{"formula": "CaF2", "sg": "Fm-3m", "xc": "AFQMC on cohesion (against r²SCAN)", "correction by AFQMC to the cohesive energy [eV per atom]": -0.08}
{"formula": "rutile-type osmium dioxide", "xc": "DFT (r2SCAN)", "bulk modulus [GPa]": 311}
{"formula": "monoclinic iron disilicide", "sg": "C2/m", "xc": "DFT (r2SCAN)", "volume [Å³ per atom]": 12.0, "measured": "FeSi2 (P4/mmm): volume = 12.47 Å³/atom (diffraction)"}
{"formula": "rhombohedral potassium gold antimonide (K5AuSb2)", "sg": "R-3m", "xc": "hybrid DFT (HSE06)", "computed least direct gap [eV]": 1.67}
{"formula": "Li4Ta2O7", "sg": "P4mm", "xc": "DFT (r2SCAN)", "volume [Å³ per atom]": 11.5}
{"formula": "rhombohedral Zr2Mn3Cu intermetallic", "sg": "R-3m", "xc": "DFT (r2SCAN)", "magnetic moment [μB per atom]": 1.27}
{"formula": "trigonal sodium palladium aluminum oxide (NaPd2AlO6)", "sg": "P-31m", "case": "along: 0 0 1", "xc": "r²SCAN+rVV10", "ideal tensile strength [GPa]": 7.0, "tensile strain at the peak stress [%]": 44}
{"formula": "orthorhombic lithium yttrium vanadium oxide (LiYVO4)", "sg": "Pnma", "xc": "r²SCAN+U", "largest atomic moment [μB]": 0.71, "magnetisation [T]": 0.00, "lead of parallel spins over the best other order [meV per magnetic atom]": -2}
{"formula": "stibioclaudetite (SbAsO3)", "xc": "r²SCAN+D4", "volume [Å³ per atom]": 16.1, "measured": "volume = 16.33 Å³/atom (diffraction)"}
{"formula": "monoclinic NbTaO4I2", "sg": "Pm", "xc": "DFT (r2SCAN)", "volume [Å³ per atom]": 19.8}
{"formula": "omega-zirconium", "sg": "P6/mmm", "xc": "DFT (r2SCAN)", "density [g/cm³]": 6.55, "energy above competing phases [meV/atom]": 0, "cohesive energy [eV/atom]": 5.69, "states at Fermi level [per eV per atom]": 0.87, "measured": "density = 6.59 g/cm³ (ω); Zr (P63/mmc): cohesive energy = 611 kJ/mol (298 K)"}
{"formula": "monoclinic HB3O5", "sg": "P2_1/c", "xc": "DFT (r2SCAN)", "density [g/cm³]": 1.83, "energy above competing phases [meV/atom]": 17, "cohesive energy [eV/atom]": 6.19}
{"formula": "tetragonal Ga2MgGeN4", "sg": "I-42m", "xc": "AFQMC on the volume (with the RPA's size correction and r²SCAN's curve)", "volume by AFQMC [Å³ per atom]": 11.60, "bulk modulus by AFQMC [GPa]": 179}
{"formula": "RuNbI6", "sg": "F222", "xc": "r²SCAN+rVV10", "remark": "the magnetic order is undecided", "magnetic moment [μB per atom]": 0.17}
{"formula": "tetragonal cobalt trifluoride", "sg": "I4_1/amd", "xc": "r²SCAN+U", "density [g/cm³]": 2.95, "measured": "CoF3 (phase not stated): density = 3.88 g/cm³ (hexagonal crystals)"}
{"formula": "Cr3Co2AsN", "sg": "Fd-3m", "xc": "DFT (LDA)", "remark": "the magnetic order is undecided", "largest atomic moment [μB]": 0.72, "magnetisation [T]": 0.00, "size of the spin polarisation at Fermi level [%]": 0.0, "lead of parallel spins over the best other order [meV per magnetic atom]": 0.0}
{"formula": "orthorhombic sodium gallium titanium oxide (NaGaTi2O6)", "sg": "Amm2", "case": "non-spin-polarized", "xc": "DFT (r2SCAN)", "density [g/cm³]": 3.90, "cohesive energy [eV/atom]": 5.82}
{"formula": "orthorhombic cobalt phosphosulfide", "sg": "Pmn2_1", "xc": "hybrid DFT (HSE06)", "computed band gap [eV]": 1.17, "measured": "CoPS (pyrite-type derivative, tetragonal): band gap = 0.4 eV (298 K)"}
{"formula": "orthorhombic bismuth orthoborate", "sg": "Pna2_1", "xc": "hybrid DFT (HSE06)", "computed least direct gap [eV]": 4.76}
{"formula": "orthorhombic cesium silver tantalum sulfide (CsAg2TaS4)", "sg": "Ama2", "xc": "r²SCAN+rVV10", "formation energy [eV per atom]": -0.91}
{"formula": "hexagonal TaRhSn intermetallic", "sg": "P-62m", "xc": "DFT (r2SCAN)", "volume [Å³ per atom]": 17.2}
{"formula": "monoclinic lutetium hafnium tantalum oxide (LuHfTaO6)", "sg": "Cc", "xc": "hybrid DFT (HSE06)", "volume [Å³ per atom]": 11.6}
{"formula": "monoclinic magnesium cobalt tungsten chloride (MgCoWCl7)", "sg": "P2/c", "xc": "r²SCAN+U+rVV10", "remark": "the magnetic order is undecided", "magnetic moment [μB per atom]": 0.00}
{"formula": "cubic rhodium thallium boride (Rh3TlB)", "sg": "Pm-3m", "xc": "the RPA on formation and cohesion (on PBEsol's orbitals)", "cohesive energy by the RPA [eV per atom]": 4.96, "formation energy by the RPA [eV per atom]": -0.18}
{"formula": "tetragonal Mg8Pd intermetallic", "sg": "I4/mmm", "xc": "DFT-PBE", "volume [Å³ per atom]": 20.9}
{"formula": "rhombohedral lithium scandium vanadium carbide (Li3Sc2V2C)", "sg": "R-3m", "xc": "DFT-PBEsol", "magnetic moment [μB per atom]": 0.00}
{"formula": "hexagonal cesium lutetium oxide (CsLuO2)", "sg": "P6_3/mmc", "xc": "r²SCANh", "formation energy [eV per atom]": -2.87}
{"formula": "orthorhombic titanium(III) oxychloride", "sg": "Pmmn", "xc": "r²SCAN linear response", "magnon bandwidth by linear response [meV]": 106, "Curie-Weiss temperature by linear response [K]": -143, "magnon speed by linear response [km/s]": 49.2, "mean-field Néel temperature by linear response [K]": 176}
{"formula": "LiAlS2", "sg": "I-42d", "xc": "DFT-PBE", "magnetic moment [μB per atom]": 0.00}
{"formula": "CsFeO2", "sg": "I-42d", "case": "transition: Néel", "xc": "r²SCAN fit to orders", "Curie-Weiss temperature by the fit to orders [K]": -2151, "magnon bandwidth by the fit to orders [meV]": 197, "magnon speed by the fit to orders [km/s]": 62.7}
{"formula": "rhombohedral HfScAcBaO6", "sg": "R3", "xc": "DFT (r2SCAN)", "formation energy [eV per atom]": -3.72}
{"formula": "monoclinic thallium tin fluoride (TlSnF3)", "sg": "Cm", "xc": "hybrid DFT (HSE06)", "computed least direct gap [eV]": 4.14}